| crystal | symmetry | system | theory | remark | result | measured |
|---|---|---|---|---|---|---|
| Hf₃ZrSi₄ | Cmc2₁, no. 36 | - | r²SCAN | - | ΔE_f -0.89 eV atom⁻¹ | - |
| Y₄As₂Se₃ | P-6m2, no. 187 | - | GGA-PBEsol | without LO-TO splitting | ω_max(Γ) 247 1/cm | - |
| Ti₄ZrN₅ | R-3m, no. 166 | (10-10) plane strained biaxially by +0.8% | PET-OMat-S (machine-learned potential) | - | strain energy 1.930 meV/atom; ⟨σ_∥⟩ (tension positive) 3.811 GPa | - |
| In2GaPAs2 | Cm | +1% uniaxial strain along [001] | SCAN | - | computed E_g 0.40 eV | - |
| Ga5P2As3 | R3m | - | LDA | - | computed smallest valence-to-conduction band gap at the same k-point 0.913 eV | GaAs0.6P0.4 (alloy, F-43m): band gap = 1.91 eV (300 K) |
| Re4S5Se3 | P3m1 | - | optB88-vdW | doubtful: it includes the strain energy of another functional's geometry | ΔE_f -0.30 eV atom⁻¹ | - |
| Pb₃SnSe₂Te₂ | Pm, no. 6 | - | rVV10 | - | average volume per atom 33.2 Å3/atom | - |
| YScInN3 | I4mm | -1% biaxial strain in the (100) plane | GGA-PBE | doubtful | average electronic part of the relative permittivity 10.52; orientationally averaged refractive index in the long-wavelength limit 3.243 | - |
| β-NaS | - | under 2 GPa pressure | GGA-PBE | - | CBM effective mass 0.51 m0 | - |
| AgRu₂Rh | P3m1, no. 156 | using the RhCo₂Ag cell parameters | GGA-PBEsol | - | mean density of states in a window of roughly ±0.2 eV centred on E_F 0.986 states/eV per atom; average Fermi velocity 3.949 10⁵ m/s | - |
| ZrMo3Se3Te5 | Pm | +1.5% biaxial strain in the (001) plane | r²SCAN | - | mean density of states in a window of roughly ±0.4 eV centred on E_F 0.434 states/eV per atom | - |
| phenacite-type Ge₃N₄ | - | (0001) plane strained biaxially by -1.5% | PET-OMAD-S (machine-learned potential) | - | average volume per atom 12.1 Å3/atom | - |
| InBSb₂ | P-4m2, no. 115 | (001) plane strained biaxially by +2% | r²SCAN | doubtful | mean density of states in a window of roughly ±0.2 eV centred on E_F 0.068 states/eV per atom | - |
| rock salt HfN | Fm-3m, no. 225 | - | GGA-PBEsol | without LO-TO splitting | ω_max(Γ) 511 1/cm | - |
| Ti2NbN3 | P-3m1 | - | SevenNet-l3i5 (machine-learned potential) | - | bulk modulus B_0 283 GPa | - |
| Hg₃S₂Se | Cm, no. 8 | - | MACE-MPA-0 (machine-learned potential) | - | bulk modulus B_0 45 GPa | - |
| CdPdLu₄ | F-43m, no. 216 | - | WC | - | mean density of states in a window of roughly ±0.4 eV centred on E_F 0.877 states/eV per atom | - |
| SnSiC2 | P-4m2 | - | GGA-PBE | - | lowest ω_opt(Γ) (< 0 if imaginary) 230.8 1/cm; average electronic part of the relative permittivity 8.552; orientationally averaged refractive index in the long-wavelength limit 2.924; double refraction (n_e − n_o) 0.045 | - |
| VZr₂N | P6₃/mmc, no. 194 | - | GGA-PBEsol | - | mean density of states in a window of roughly ±0.2 eV centred on E_F 0.996 states/eV per atom; near-E_F spin polarization 27.93 %; largest on-site spin moment 1.091 μB | - |
| Ga₂AlP₃ | I-4m2, no. 119 | (001) plane strained biaxially by +3% | GW (G₀W₀@PBE) | - | computed smallest valence-to-conduction band gap at the same k-point 1.974 eV | - |
| Bi3Te2O | P-3m1 | - | PBE+D3(BJ) | - | density ρ 8.966 g/cm^3; mean distance to the closest neighbouring atom 2.857 Å; length of lattice vector a 4.078 Å; c lattice constant 23.10 Å; mean distance between the oxygen site and the 3 closest atoms 2.369 Å | - |
| PtGe₂ | I4/mmm, no. 139 | - | r²SCAN | doubtful: it includes the strain energy of another functional's geometry | ΔE_f 0.13 eV atom⁻¹ | - |
| Re₂N₃F₃ | C2, no. 5 | -0.75% [001] uniaxial strain | GGA-PBEsol | - | strain energy 0.378 meV/atom; axial stress under uniaxial loading (tensile positive) -1.015 GPa | - |
| ScYN₂ | P3m1, no. 156 | - | MACE-MPA-0 (machine-learned potential) | without LO-TO splitting | ω_max(Γ) 603 1/cm | - |
| CuRh | R-3m, no. 166 | - | GGA-PBE | - | density ρ 10.45 g/cm^3; mean distance to the closest neighbouring atom 2.639 Å; length of lattice vector a 2.671 Å; c lattice constant 12.85 Å; shortest interatomic distance involving Rh 2.639 Å | - |
| AgLi₃Nd₂ | R-3m, no. 166 | +2% [0001] uniaxial strain | GGA-PBEsol | doubtful: the cells may be in different spin or electronic states, so their differences needn't come from the stated change | magnetization M 1.48 μB/atom | - |
| fluorite-type NiSi₂ | - | -0.8% [001] uniaxial strain | GFN1-xTB (tight binding) | without LO-TO splitting | ω_max(Γ) 199 1/cm | - |
| WSeTe | - | two-dimensional crystal | GGA-PBE | doubtful | ionization potential (IP) 4.58 eV | - |
| Sn₂LaKO₆ | P4/mmm, no. 123 | - | PBE+D3(BJ) | - | CBM effective mass 0.20 m0 | - |
| Ni₂CoWSi₈ | P2/m, no. 10 | - | GGA-PBE | - | mean density of states in a window of roughly ±0.4 eV centred on E_F 0.432 states/eV per atom | - |
| BaCa2PAs | P4mm | - | r²SCAN | - | computed E_g 2.05 eV | - |
| PtGeSb₂Te₅ | P3m1, no. 156 | - | LDA | - | mean density of states in a window of roughly ±0.2 eV centred on E_F 0.626 states/eV per atom | - |